Calculated properties

Q: What does GW (G0W0 from PBE) give for ordered Ge$_{0.5}$Si$_{0.5}$O$_2$ (Cmmm) (+1.5% strain along [100], no Poisson relaxation)?
A: The calculated E$_{gap}$ is 4.86 eV.

Task: estimate the AM05 result for ScTaB$_2$ (Pmn2$_1$) (+1.5% axial strain in the [010] direction).
Answer: density of states within about 0.2 eV of the Fermi energy 0.509 states/eV per atom

When In0.5Ga0.5As (alloy) is measured, the band gap is 0.8 eV (polycrystal, 100 K, direct, n = 5e16 to 2.5e18 cm-3, photoconductivity).
Task: estimate the DFT-PBEsol result for CuPt-type In$_{0.5}$Ga$_{0.5}$As ((0001) plane strained biaxially by +2.4%) (remark: doubtful: the gap is so narrow that the bands may be crossed or inverted).
Answer: calculated E$_{gap}$ 0.12 eV

Experimentally, ZnTe (P63mc) has a band gap of 2.3 eV (nanostructure, micro-photoluminescence of single nanowires at room temperature).
Q: What does hybrid DFT (HSE06) give for wurtzite zinc telluride ((0001) plane strained biaxially by +1.6%)?
A: The calculated lowest direct band-gap energy E$_{dir}$ is 1.697 eV.

Task: estimate the SevenNet-0 (machine-learned potential) result for ordered NiS$_{0.5}$Se$_{0.5}$ (P3m1) (remark: without LO-TO splitting).
Answer: highest Γ-point phonon frequency 351 cm⁻¹

Task: estimate the DFT-PBE result for Ru$_4$SiPd (P$\bar{6}$m2).
Answer: density 10.62 g/cm^3, average nearest-neighbor distance ⟨d$_{NN}$⟩ 2.521 angstrom, cell parameter a 4.293 angstrom, lattice constant c 5.278 angstrom and mean bond length between the Pd site and its 11 nearest neighbours 2.683 angstrom

Task: estimate the DFT-PBE result for TiW (Cmmm).
Answer: cell parameter a 3.176 angstrom, b 4.555 angstrom, lattice constant c 4.471 angstrom, density 11.90 g/cm^3 and average nearest-neighbor distance ⟨d$_{NN}$⟩ 2.742 angstrom

Experimentally, KCdF3 (Pnma) has a volume of 16.13 Å³/atom (diffraction).
Task: estimate the CHGNet 0.3.0+D3(BJ) (machine-learned potential) result for cubic potassium cadmium trifluoride.
Answer: volume per atom 17.4 Å³ per atom